Calculated properties

According to r2SCAN meta-GGA, CdZn2HgSeTe3 (space group Cm) has a calculated band gap of 0.73 eV.
According to HSE06 hybrid DFT, VZnAl2 (space group I-4m2) has an elastic Debye temperature of 550.5 K.
According to HSE06 hybrid DFT, LaAgMgIn4 (space group P4/mmm) has a bulk modulus of 53 GPa.
At the PET-OMAD-S+D3(BJ) (machine-learned potential) level, Sr3Al2O6 (space group I4/mmm) ((001) biaxial strain, ε = +1.6%) shows a mean lattice thermal conductivity at 300 K of 7.562 W/(m K), a lattice thermal conductivity across the c axis at 300 K of 8.570 W/(m K), a lattice thermal conductivity along the c axis at 300 K of 5.547 W/(m K) and a mean lattice thermal conductivity at 300 K with a single isotope of each element of 7.582 W/(m K).
According to PBEsol+D3(BJ)-ATM, Cu2ZnBr4 (space group P-42m) (at 4.5 GPa) has a lowest optical phonon at the zone centre (negative if imaginary) of 40.08 cm⁻¹.
At the vdW-DF3-opt1 level, ZrGaAl2 (space group I4/mmm) shows an elastic Debye temperature of 503.4 K.
At the EAM (force field) level, Ti4CoCuAl4 (space group Amm2) (remark: doubtful: it relaxed to a cell whose proportions differ from the given one's by over 8%) shows a volume of 16.1 Å³ per atom.
At the r2SCAN meta-GGA level, ordered GaP0.4As0.6 (space group I-4m2) (remark: without LO-TO splitting) shows a highest zone-center phonon of 364 cm⁻¹.
At the AFQMC level, zinc-blende BeTe shows a volume of 22.3 Å³ per atom.
According to GFN1-xTB (tight binding), In3BP4 (space group P-4m2) has an elastic constant C44 of 29.06 GPa, a Poisson's ratio (Hill average) of 0.355, a Vickers hardness (empirical estimate) of 3.925 GPa, a longitudinal speed of sound in a polycrystal of 5.136 km/s, a transverse speed of sound in a polycrystal of 2.434 km/s and an elastic Debye temperature of 288.1 K.
At the PBEsol+DMFT level, Ni5Cu (space group P4/mmm) (using the Ni5Ag cell parameters) shows a calculated band gap of 0.00 eV.
At the rVV10 level, ScBiSe2Cl2 (space group Cm) shows a volume of 28.2 Å³ per atom.
According to r2SCAN+rVV10, BP (space group P6_3/mmc) (at 2 GPa) has a volume of 10.1 Å³ per atom. In the lab, BP (F-43m) at ambient pressure shows a volume of 11.77 Å³/atom (diffraction).
According to vdW-DF2, BeGaB (space group F-43m) (remark: without LO-TO splitting) has a highest zone-center phonon of 389 cm⁻¹.
According to SOGGA, rock-salt InN (space group Fm-3m) ((110) biaxial strain, ε = -1.6%) has a volume of 12.2 Å³ per atom. When unstrained InN (P63mc) is measured, the volume is 15.39 Å³/atom (diffraction).
According to r2SCAN meta-GGA, HfRh2Ga (space group I4/mmm) has a formation energy of -0.98 eV per atom.
According to revPBE0, Al6N2P3As (space group P3m1) has a calculated band gap of 0.99 eV.
At the evGW0@r2SCAN level, Sr3SiO5 (space group P-43m) (using the Ba3SiO5 cell parameters) shows a calculated band gap of 4.75 eV.
According to r2SCAN meta-GGA, ordered Rb0.5Na0.5IO3 (space group Pm) (remark: without LO-TO splitting) has a highest zone-center phonon of 804 cm⁻¹.
According to HSE06 hybrid DFT, ordered In0.5Ga0.5P0.5As0.5 (space group R3m) has a calculated band gap of 0.79 eV.
According to MACE-MPA-0 (machine-learned potential), Fe2Co3Ge (space group P-3m1) (under uniaxial strain of -2% in the [0001] direction) has a lowest optical phonon at the zone centre (negative if imaginary) of 142.3 cm⁻¹.
At the optPBE-vdW level, SrLaYAg (space group P4mm) shows a density of states within about 0.2 eV of the Fermi level of 1.303 states/eV per atom and a mean Fermi velocity of 2.405 10⁵ m/s.
At the DFT (PBEsol) level, NaTbO2 (space group I41/amd) shows a volume of 13.6 Å³ per atom.
According to r2SCAN meta-GGA, Na3SbS2Se2 (space group Fmm2) has a mean electronic relative permittivity of 4.704 and a long-wavelength refractive index (mean over directions) of 2.169.
According to r2SCAN meta-GGA, HfAuGa (space group F-43m) ((001) biaxial strain, ε = +1%) has a calculated smallest direct gap of 1.094 eV.
According to PET-OMAD-S (machine-learned potential), BiCuSeO (space group P4/nmm) (at 12 GPa) has a mean lattice thermal conductivity at 300 K of 4.055 W/(m K), a lattice thermal conductivity across the c axis at 300 K of 4.746 W/(m K), a lattice thermal conductivity along the c axis at 300 K of 2.672 W/(m K) and a mean lattice thermal conductivity at 300 K with a single isotope of each element of 4.069 W/(m K). Measurements on BiCuSeO (P4/nmm) find a thermal conductivity of 0.9 W/(m K) (298 K, total, undoped). Measurements on BiCuSeO (P4/nmm) at ambient pressure find a thermal conductivity of 1.3 W/(m K) (polycrystal, 97.5% dense, 295 K, less the electrons' part, laser flash with Debye-model heat capacity) and a thermal conductivity of 0.89 W/(m K) (polycrystal, 90% dense, 300 K, laser flash).
According to HSE06+D3(BJ), ordered GeS0.5Se0.5Te (space group P3m1) has a calculated band gap of 0.00 eV.
According to DFT (PBEsol), Co2Si (space group Fm-3m) has a density of states within about 0.2 eV of the Fermi level of 1.440 states/eV per atom, a mean Fermi velocity of 2.986 10⁵ m/s, a spin polarisation near the Fermi level of -36.49 % and a largest spin moment on one atom of 0.262 μB.
According to HSE12s, BaAg2SiSe2Te2 (space group C2) (remark: doubtful) has a calculated band gap of 1.38 eV.
According to PET-OMat-S (machine-learned potential), InAl4N2Sb3 (space group R3m) has a volume of 22.4 Å³ per atom.
According to DFT-LDA, NH4Br (space group Imm2) has a calculated smallest direct gap of 4.117 eV.
At the DFT (PBEsol) level, Cs4Au2SbAs (space group Amm2) shows a formation energy of -0.49 eV per atom.